| Formula | Space group | Case | Functional | Result | observed |
|---|---|---|---|---|---|
| gamma′-NiFe3N | - | - | DFT (PBE) | unit-cell parameter a 3.775 Å; crystallographic density Dx 7.413 g/cm3; ⟨dNN⟩ 2.044 Å | a = 3.79 Å (cubic antiperovskite) |
| CaSrTi2O6 | Pmm2 | -1.5% biaxial strain in the (001) plane | DFT (PBE) | unit-cell parameter a 3.820 Å; cell parameter along the b axis 7.639 Å; lattice constant c 4.276 Å; crystallographic density Dx 4.251 g/cm3; ⟨dNN⟩ 1.990 Å; minimum first-shell distance around O 1.789 Å | - |
| β′-ZnAg | Pm-3m | - | DFT (PBEsol) | unit-cell parameter a 3.115 Å; crystallographic density Dx 9.520 g/cm3; ⟨dNN⟩ 2.698 Å | a = 3.15 Å (β, CsCl type) |
| spinel cadmium chromite | - | spin polarization neglected | r2SCAN meta-GGA | unit-cell parameter a 8.522 Å; crystallographic density Dx 6.018 g/cm3; ⟨dNN⟩ 2.004 Å | CdCr2O4 (Fd-3m): density 5790 kg/m³; CdCr2O4 (spinel, Fd-3m): a = 8.567 Å |
| MoTi3Si4 | Pm | ε_[010] = +2%, uniaxial | DFT (PBE) | unit-cell parameter a 4.957 Å; cell parameter along the b axis 3.740 Å; lattice constant c 6.375 Å; crystallographic density Dx 4.945 g/cm3; ⟨dNN⟩ 2.486 Å; minimum first-shell distance around Mo 2.543 Å | - |
| CsCl-type nickel monoaluminide | - | (111) plane strained biaxially by -1.5% | DFT (PBE) | unit-cell parameter a 2.871 Å; crystallographic density Dx 6.016 g/cm3; ⟨dNN⟩ 2.473 Å; minimum first-shell distance around Ni 2.473 Å; longest Ni bond length in the first coordination shell 2.524 Å; strain perpendicular to the (111) plane 0.775 % | unstrained NiAl (CsCl type, Pm-3m): a = 2.88 Å (298 K); unstrained NiAl (Pm-3m): density 5.9 g/cm³ (298 K) |
| CoPdF4 | Cmmm | +0.5% biaxial strain in the (001) plane | DFT (PBE) | unit-cell parameter a 7.017 Å; cell parameter along the b axis 7.066 Å; lattice constant c 3.224 Å; crystallographic density Dx 5.014 g/cm3; ⟨dNN⟩ 2.023 Å; minimum first-shell distance around F 1.920 Å | - |
| V2SrLiO6 | Cmmm | - | PBE+U | unit-cell parameter a 7.557 Å; cell parameter along the b axis 7.639 Å; lattice constant c 3.852 Å | - |
| gray selenium (Se) | - | ε_[11-20] = -1.6%, uniaxial | PBE+D3(BJ) | unit-cell parameter a 4.036 Å; lattice constant c 5.161 Å; crystallographic density Dx 5.459 g/cm3; ⟨dNN⟩ 2.449 Å; minimum first-shell distance around Se 2.448 Å; longest Se bond length in the first coordination shell 2.453 Å | unstrained Se (hexagonal chains, P3121): density 4.81 g/cm³ (298 K); unstrained Se (metallic, hexagonal A8, P3121): a = 4.364, c = 4.959 Å (298 K) |
| Ni2BaPAs | P4mm | ε_[110] = +0.8%, uniaxial | DFT (PBE) | unit-cell parameter a 3.974 Å; lattice constant c 6.175 Å; crystallographic density Dx 6.139 g/cm3; ⟨dNN⟩ 2.520 Å; minimum first-shell distance around Ba 3.321 Å; longest Ba bond length in the first coordination shell 3.974 Å | - |
| Fe2CoNiB2 | Pma2 | +0.5% biaxial strain in the (001) plane | DFT (PBEsol) | unit-cell parameter a 4.211 Å; cell parameter along the b axis 4.968 Å; lattice constant c 4.922 Å; crystallographic density Dx 8.092 g/cm3; ⟨dNN⟩ 2.112 Å; minimum first-shell distance around Ni 2.129 Å | - |
| ordered Hf0.25Ti0.75O2 | C222 | (010) plane strained biaxially by +1.5% | DFT (PBEsol) | unit-cell parameter a 5.494 Å; cell parameter along the b axis 9.646 Å; lattice constant c 5.500 Å; crystallographic density Dx 5.128 g/cm3; ⟨dNN⟩ 1.962 Å; minimum first-shell distance around Ti 1.933 Å | - |
| Fe3MnPr8 | P6_3mc | - | DFT (PBE) | unit-cell parameter a 10.20 Å; lattice constant c 7.203 Å | - |
| WZrO5 | Pm | - | r2SCAN meta-GGA | unit-cell parameter a 3.883 Å; cell parameter along the b axis 3.794 Å; lattice constant c 6.554 Å; crystallographic density Dx 6.152 g/cm3; ⟨dNN⟩ 1.897 Å; conventional-cell β 96.98 degrees | - |
| InGa2SbBi2 | P3m1 | - | r2SCAN meta-GGA | unit-cell parameter a 4.544 Å; lattice constant c 11.12 Å; crystallographic density Dx 6.633 g/cm3; ⟨dNN⟩ 2.733 Å; minimum first-shell distance around Bi 2.749 Å; longest Bi bond length in the first coordination shell 2.919 Å | - |
| PbMg3S4 | R3m | at 6 GPa | DFT (PBEsol) | unit-cell parameter a 3.894 Å; lattice constant c 41.42 Å; crystallographic density Dx 3.740 g/cm3; ⟨dNN⟩ 2.414 Å; minimum first-shell distance around Mg 2.364 Å; longest Mg bond length in the first coordination shell 2.399 Å | - |
| Nb5N6 | P6_3/mcm | (0001) plane strained biaxially by -1.5% | r2SCAN meta-GGA | unit-cell parameter a 5.131 Å; lattice constant c 10.50 Å; crystallographic density Dx 7.611 g/cm3; ⟨dNN⟩ 2.138 Å; minimum first-shell distance around N 2.126 Å; longest N bond length in the first coordination shell 2.181 Å | unstrained Nb5N6 (P63/mcm): a = 5.193, c = 10.38 Å (diffraction) |
| GeSnO2 | P4mm | at 2 GPa | PBE+D3(BJ) | unit-cell parameter a 3.690 Å; lattice constant c 4.409 Å; crystallographic density Dx 6.180 g/cm3; ⟨dNN⟩ 2.121 Å; mean Ge-site bond distance (CN = 4) 2.090 Å | - |
| NiPt2IrSi4 | Pm | (100) plane strained biaxially by +3% | DFT-LDA | unit-cell parameter a 5.230 Å; cell parameter along the b axis 3.589 Å; lattice constant c 6.061 Å; crystallographic density Dx 10.99 g/cm3; ⟨dNN⟩ 2.381 Å; minimum first-shell distance around Ni 2.372 Å | - |
| ordered Ga0.5Al0.5Sb | Cm | ε_[001] = +1.6%, uniaxial | DFT-LDA | unit-cell parameter a 15.92 Å; cell parameter along the b axis 4.288 Å; lattice constant c 10.43 Å; crystallographic density Dx 4.962 g/cm3; ⟨dNN⟩ 2.635 Å; minimum first-shell distance around Ga 2.621 Å | - |
| La5Co3Ga2 | I213 | - | DFT (PBE) | unit-cell parameter a 9.764 Å | - |
| hexagonal close-packed magnesium | - | under an applied pressure of 6 GPa | r2SCAN meta-GGA | unit-cell parameter a 3.052 Å; lattice constant c 4.940 Å; crystallographic density Dx 2.026 g/cm3; ⟨dNN⟩ 3.034 Å; minimum first-shell distance around Mg 3.034 Å; longest Mg bond length in the first coordination shell 3.052 Å | Mg (P63/mmc) at ambient pressure: density 1.738 g/cm³ (near STP); Mg (hcp, P63/mmc) at ambient pressure: a = 3.209, c = 5.209 Å |
| cryolite-type sodium hexafluoroscandate | - | - | DFT (PBEsol) | unit-cell parameter a 5.573 Å; cell parameter along the b axis 5.813 Å; lattice constant c 9.750 Å; crystallographic density Dx 2.887 g/cm3; ⟨dNN⟩ 2.093 Å; conventional-cell β 123.9 degrees | a = 5.602 Å (diffraction, on the paper's own axes), density 2.87 g/cm³ (β, X-ray density, X-ray diffraction) |
| Be3ZnO4 | Pm | - | DFT (PBEsol) | unit-cell parameter a 4.620 Å; cell parameter along the b axis 2.794 Å; lattice constant c 4.981 Å; crystallographic density Dx 4.039 g/cm3; ⟨dNN⟩ 1.677 Å; conventional-cell β 90.19 degrees | - |